DFT results

[SCAN] AlIn₅P₄As₂ (No. 156), (0001)-plane biaxial strain: +0.8%: theoretical VBM–CBM gap = 0.77 eV
[PBEsol] magnesium zinc oxide MgZn₃O₄ (No. 115): theoretical VBM–CBM gap = 1.17 eV; vs measured: Mg0.25Zn0.75O (alloy, wurtzite, P63mc): band gap 3.8 eV (film, 300 K, optical absorption)
[N12] Al₃Ga₄P₃Sb₄ (No. 160): theoretical VBM–CBM gap = 0.00 eV
[r2SCAN] As₄Te₃ (No. 166): theoretical VBM–CBM gap = 0.00 eV
[r2SCAN+SOC] tungsten vanadium carbide WVC₂ (No. 166): theoretical VBM–CBM gap = 0.00 eV
[PBEsol] rubidium aluminum telluride RbAlTe₂ (No. 15), lattice parameters set to CsAlTe₂ values: theoretical VBM–CBM gap = 1.76 eV
[HSE06] FeRuRh₁₀ intermetallic (No. 12) (remark: not the ground state): theoretical VBM–CBM gap = 0.00 eV
[HSE06] manganese indium carbide Mn₃InC (No. 221): theoretical VBM–CBM gap = 0.00 eV
[HSE06] barium bismuth sulfide BaBi₂S₄ (No. 63): theoretical VBM–CBM gap = 1.50 eV
[SCAN0] zinc-blende gallium antimonide (No. 216), (111)-plane biaxial strain: +2.4% (remark: doubtful): theoretical VBM–CBM gap = 0.87 eV; vs measured: unstrained GaSb (ZnS type, F-43m): band gap 0.7 eV (298 K)
[PBE0-1/3] KNaZn2As2 (P-3m1): theoretical VBM–CBM gap = 2.48 eV
[TPSSh] barium nickel oxide BaNiO₂ (No. 63), +1.2% shear, axes [001] and [010]: theoretical VBM–CBM gap = 1.78 eV
[evGW@r2SCAN] rock-salt lead selenide, +4.5% shear, axes [110] and [001]: theoretical VBM–CBM gap = 0.51 eV; vs measured: unstrained PbSe (NaCl type, Fm-3m): band gap 0.26 eV (at L)
[PBEsol] tungsten trioxide (WO₃) (No. 57), +1.5% [100] uniaxial strain: theoretical VBM–CBM gap = 1.06 eV; vs measured: unstrained WO3 (P21/c): band gap 2.75 eV
[TPSSh] In₅PAs₄ (No. 119), (001)-plane biaxial strain: +1.2%: theoretical VBM–CBM gap = 0.18 eV
[HSE06] magnesium calcium sulfide MgCaS₂ (No. 166): theoretical VBM–CBM gap = 3.80 eV